DFT results

## wolframite-type nickel molybdate [P2/c, no. 13], -2% biaxial strain in the (001) plane
MACE-MPA-0+D3(BJ) (machine-learned potential) results
remark: not the ground state; without LO-TO splitting
maximum zone-center phonon frequency (no LO-TO splitting): 836 cm-1
experimental value: unstrained NiMoO4 (P2/c): highest zone-centre phonon = 852 cm⁻¹ (polycrystal, 295 K, Raman spectroscopy)

## ordered Rb0.5K0.5Se0.5S0.5 [P3m1, no. 156]
PET-MAD-S 1.6 (machine-learned potential) results
remark: without LO-TO splitting
maximum zone-center phonon frequency (no LO-TO splitting): 363 cm-1

## Zn3Ba2 [Immm, no. 71]
MACE-MPA-0 (machine-learned potential) results
remark: without LO-TO splitting
maximum zone-center phonon frequency (no LO-TO splitting): 173 cm-1

## Pt2IrZn [Cmmm]
hybrid DFT (HSE06) results
remark: without LO-TO splitting
maximum zone-center phonon frequency (no LO-TO splitting): 205 cm-1

## Co2RuFeZr2Sc2 [I4mm, no. 107], +2.4% biaxial strain in the (001) plane
hybrid DFT (HSE06) results
remark: without LO-TO splitting
maximum zone-center phonon frequency (no LO-TO splitting): 316 cm-1

## Sn5PbS6 [C2/m, no. 12]
PET-MAD-S 1.6 (machine-learned potential) results
remark: without LO-TO splitting
maximum zone-center phonon frequency (no LO-TO splitting): 221 cm-1

## Ga5FeLa [P4/mmm, no. 123]
HSE03 results
remark: not the ground state; doubtful; without LO-TO splitting
maximum zone-center phonon frequency (no LO-TO splitting): 241 cm-1

## TaMo2W [P4/mmm, no. 123]
DFT (r2SCAN) results
remark: without LO-TO splitting
maximum zone-center phonon frequency (no LO-TO splitting): 268 cm-1

## rock salt scandium monoselenide [Fm-3m, no. 225], +2% biaxial strain in the (001) plane, other dimensions held
DFT (r2SCAN) results
remark: without LO-TO splitting
maximum zone-center phonon frequency (no LO-TO splitting): 240 cm-1

## PdBa2Ge [R3m, no. 160]
PET-OMat-S (machine-learned potential) results
remark: without LO-TO splitting
maximum zone-center phonon frequency (no LO-TO splitting): 157 cm-1

## C-type lutetium pyrosilicate
DFT (r2SCAN) results
remark: without LO-TO splitting
maximum zone-center phonon frequency (no LO-TO splitting): 1107 cm-1

## Al2GaB2N5 [Imm2, no. 44], at 4 GPa
DFT (PBEsol) results
remark: without LO-TO splitting
maximum zone-center phonon frequency (no LO-TO splitting): 1000 cm-1

## MgAg2Al2 [C2/m], at 3 GPa
DFT (r2SCAN) results
remark: without LO-TO splitting
maximum zone-center phonon frequency (no LO-TO splitting): 357 cm-1

## Ba2SeH2 [I4/mmm, no. 139], -0.5% biaxial strain in the (100) plane
hybrid DFT (HSE06) results
remark: without LO-TO splitting
maximum zone-center phonon frequency (no LO-TO splitting): 862 cm-1

## inverse spinel ferroferric oxide, -3% uniaxial strain along [001]
DFT (r2SCAN) results
remark: without LO-TO splitting
maximum zone-center phonon frequency (no LO-TO splitting): 626 cm-1
experimental value: unstrained Fe3O4 (cubic inverse spinel, Fd-3m): highest zone-centre phonon = 668 cm⁻¹ (single crystal, Raman spectroscopy)

## yttrium niobate [P2/c, no. 13], +1.2% uniaxial strain along [100]
HISS results
remark: without LO-TO splitting
maximum zone-center phonon frequency (no LO-TO splitting): 843 cm-1
experimental value: unstrained YNbO4 (M fergusonite (monoclinic), C2/c): highest zone-centre phonon = 815 cm⁻¹ (powder, Raman-active modes only, Raman spectroscopy)

## MgLi2Sr2O2Se2 [I4/mmm, no. 139]
DFT (r2SCAN) results
remark: without LO-TO splitting
maximum zone-center phonon frequency (no LO-TO splitting): 528 cm-1

## CrV3Hf2 [R-3m, no. 166]
MACE-MPA-0 (machine-learned potential) results
remark: doubtful: it relaxed to a cell whose proportions differ from the given one's by over 8%; without LO-TO splitting
maximum zone-center phonon frequency (no LO-TO splitting): 214 cm-1

## InB4Sb5 [Imm2]
DFT (PBEsol) results
remark: without LO-TO splitting
maximum zone-center phonon frequency (no LO-TO splitting): 592 cm-1

## silver tetracyanoborate [P-43m, no. 215], +2.25% uniaxial strain along [111]
DFT (PBEsol) results
remark: without LO-TO splitting
maximum zone-center phonon frequency (no LO-TO splitting): 2269 cm-1

## SnCuRuMg [F-43m, no. 216]
BEEF-vdW results
remark: without LO-TO splitting
maximum zone-center phonon frequency (no LO-TO splitting): 263 cm-1

## 2H-tungsten disulfide, +2.25% shear strain between [0001] and [1-100]
rVV10 results
remark: without LO-TO splitting
maximum zone-center phonon frequency (no LO-TO splitting): 418 cm-1
experimental value: WS2 (P63/mmc): highest zone-centre phonon = 438 cm⁻¹ (at 300 K, by infrared reflectance, on a pressed pellet)

## CrNb6 [C2/m, no. 12], -0.5% uniaxial strain along [100]
SevenNet-l3i5 (machine-learned potential) results
remark: without LO-TO splitting
maximum zone-center phonon frequency (no LO-TO splitting): 225 cm-1

## ruthenium monoboride [P-6m2, no. 187], -2% biaxial strain in the (10-10) plane
PET-OMAD-S (machine-learned potential) results
remark: without LO-TO splitting
maximum zone-center phonon frequency (no LO-TO splitting): 601 cm-1